Simulation summary

calcium scandium silicate garnet by r²SCAN → formation energy -3.5 eV per atom
monoclinic LuTiO3Br [C2/m] by HSE06 → calculated least direct gap 4.23 eV
rhombohedral TlPbF3 [R3c] by HSE06 → calculated band gap 4.7 eV
MgSn2Sb2 [R-3m] by a learned potential, quasi-harmonic to first order, on a structure that the potential relaxed and DFT didn't → mean linear thermal expansion at 300 K by a learned potential 14.3 10⁻⁶/K, mean linear thermal expansion from 300 to 1000 K by a learned potential 14.7 10⁻⁶/K, mean Grüneisen parameter at 300 K by a learned potential 1.35, thermal pressure coefficient at 300 K by a learned potential 1.97 MPa/K, thermal expansion along a at 300 K by a learned potential 13.3 10⁻⁶/K, thermal expansion along b at 300 K by a learned potential 13.3 10⁻⁶/K
Na2ZnGeO4 [Pc] by r2SCAN, for one domain at 0 K → size of the longitudinal piezoelectric coefficient d along c 16.9 pC/N
HgNbO3 [P-31m] by r2SCAN+D4 → volume 18 Å³ per atom
tetragonal BaPt2B [P4/mbm], wavelength: 633, thickness: 10 by PBEsol → least plasma energy over polarisations 2.78 eV, ratio of the second-greatest to the greatest of the three principal plasma energies 1, width of the clear window above the lowest plasmon 0.00 eV, reflectance at 633 nm 34 %, plasmonic quality −ε1/ε2 at 633 nm 0.00, lightness L* 65
rhombohedral Ba3Ca4Pt [R-3m] by PBEsol → density 3.71 g/cm³, states at Fermi level 1.11 per eV per atom
monoclinic CsTlBi2S4 [Pm] by r2SCAN+rVV10 → net magnetic moment 0.0 μB per atom
TmHg2Zn [Fm-3m] by a learned potential, Reuss's bound at 300 K, on a structure that the potential relaxed and DFT didn't → Reuss bulk modulus at 300 K by a learned potential 73.9 GPa
orthorhombic caesium tribromide (CsBr3) [Pnma] by r²SCAN → frequency of the strongest Raman line 71 cm⁻¹, scattering efficiency of the strongest Raman line above 50 cm⁻¹ 634.7 10⁻⁹ per cm and steradian, scattering efficiency of all the Raman lines above 50 cm⁻¹, longitudinal ones aside 2878.0 10⁻⁹ per cm and steradian, share of the strongest Raman line in the area of all above 50 cm⁻¹, longitudinal ones aside 22 %, highest vibration at Γ, without the longitudinal shift 207 cm⁻¹
Cd(OH)2 [Cmc21] by r2SCAN+D4 → volume 10 Å³ per atom [experimental value: Cd(OH)2 (Cm): volume = 9.85 Å³/atom (diffraction)]
CuGaSbI [R3m] by PBE → density 5.34 g/cm³, energy above competing phases 118 meV/atom, cohesive energy 2.65 eV/atom
tetragonal Ca2Lu5As5 [I4/mmm] by r²SCAN → net magnetic moment 0.0 μB per atom
trigonal MgMoTe2Br2 [P3m1] by rev-vdW-DF2 → net magnetic moment 0.0 μB per atom
rhombohedral Ca3Ru(CN)4 [R3m] by r2SCAN+rVV10 → lowest optical vibration 74 cm⁻¹, highest vibration at Γ, with the longitudinal shift 1916 cm⁻¹, total width of the hyperbolic ranges 377 cm⁻¹, lowest polar vibration 74 cm⁻¹
Li2MgB2 [R-3m] by anisotropic Eliashberg theory in r2SCAN → superconducting temperature by anisotropic Eliashberg theory in r2SCAN 36.8 K
orthorhombic HoZn3 [Pnma] by PBEsol, at 300 K with vibrations → volume at 300 K with vibrations by PBEsol 17.55 Å³ per atom [experimental value: volume = 18.45 Å³/atom (diffraction)]
RbLiTeO3 [R3m] by r²SCAN → energy above competing phases 82 meV/atom
NaTi3N4 [Pmmm] by r²SCAN → volume 10 Å³ per atom
trigonal Ga3Ge3Mo2Te7 [P312] by r2SCAN+rVV10 → volume 28 Å³ per atom
WO2Cl2 [Fmm2] by r2SCAN+D4 (remark: without LO-TO splitting) → highest zone-center phonon frequency 796 cm⁻¹
cubic Ca3Ir4Ga4 [I-43m] by r²SCAN → volume 20 Å³ per atom
hexagonal YCuTe2 [P63mc] by r2SCAN+rVV10 → volume 28 Å³ per atom